First-principles data

Compound; Symmetry; Case; Method; Atomic volume [Å^3/atom]; lab value
trigonal SrSnV2O8; P-3m1, trigonal; biaxially strained by -1.5% in the (11-20) plane; MACE-MPA-0 (machine-learned potential); 16; -
PbCl2; P21/m; -; DFT-PBEsol; 29; PbCl2 (Pnma): volume = 25.91 Å³/atom (diffraction)
tetragonal Hf5Ta3V4; I4mm, tetragonal; -; PET-OMat-S (machine-learned potential); 18; -
rhombohedral ordered PbSe0.6Te0.4; R3m, rhombohedral; -; DFT-HSE06; 41; -
orthorhombic Nb5Ir; Cmmm, orthorhombic; -; DFT-HSE06; 17; -
MnSi2; P6422; -; MS-PBEl; 12; -
hexagonal ZnO; P6_3mc, hexagonal; -; rigid-ion Morse (force field); 12; -
Rb4LiH5; R-3m; -; BLYP; 25; -
Ca2SSe; R-3m; +1.5% biaxial strain in the (0001) plane; OFR2; 24; -
cubic MgHfRuPt; F-43m, cubic; -; BEEF-vdW; 17; -
Au2CdGeSeSTe2; Cm; -; rev-vdW-DF2; 28; -
tetragonal ordered Mg0.75Zn0.25O; P4/mmm, tetragonal; under uniaxial strain of -1.5% in the [100] direction; DFT (LDA); 9; -
monoclinic ZnGa2S4; C2/m, monoclinic; -; rVV10; 21; -
monoclinic KNa2N9; C2/m, monoclinic; -; AM05; 17; -
cubic PdAg3; Pm-3m, cubic; -; vdW-DF3-opt2; 17; -
GaAlBAs3; P3m1; at 10 GPa; WC; 18; -
monoclinic Zn2CdGe3As6; C2, monoclinic; -; optPBE-vdW; 25; -
cubic BaCaAuSb; F-43m, cubic; -; PET-OMAD-S (machine-learned potential); 30; -
trigonal AuAgCl6; P312, trigonal; -; DFT (LDA); 21; -
MgCd5S2Te4; P3m1; at 6 GPa; r2SCAN+D3(BJ)-ATM; 28; -
trigonal TaWCSe2; P3m1, trigonal; -; DFT (LDA); 16; -
LaAgAu2; I4/mmm; -; vdW-DF-C09; 21; -
rhombohedral ordered In0.6Al0.4P0.8Sb0.2; R3m, rhombohedral; -; PET-MAD-S 1.6 (machine-learned potential); 25; -
tetragonal AgPt; P4/nmm, tetragonal; m/n superlattice, m = 4, n = 4; DFT-PBEsol; 16; -
trigonal Cr2MoVN4; P3m1, trigonal; biaxially strained by +0.8% in the (0001) plane; TM; 9; -
rhombohedral ScZnAlO4; R3m, rhombohedral; under uniaxial strain of -1.2% in the [0001] direction; DFT (LDA); 10; -
tetragonal SrCa2Ag; P4mm, tetragonal; -; DFT (LDA); 33; -
K2ZrRuO6; Fm-3m; -; DFT-PBEsol; 13; -
tetragonal TiZn2Si; P4/mmm, tetragonal; biaxially strained by -1% in the (001) plane; DFT-HSE06; 14; -
rhombohedral ordered Ba0.8Ca0.2Se; R-3m, rhombohedral; -; DFT-HSE06; 34; -
rhombohedral ordered InP0.6As0.2Sb0.2; R3m, rhombohedral; -; PET-MAD-S 1.6 (machine-learned potential); 28; -
trigonal Cd2BeSSe2; P3m1, trigonal; -; DFT-HSE06; 24; -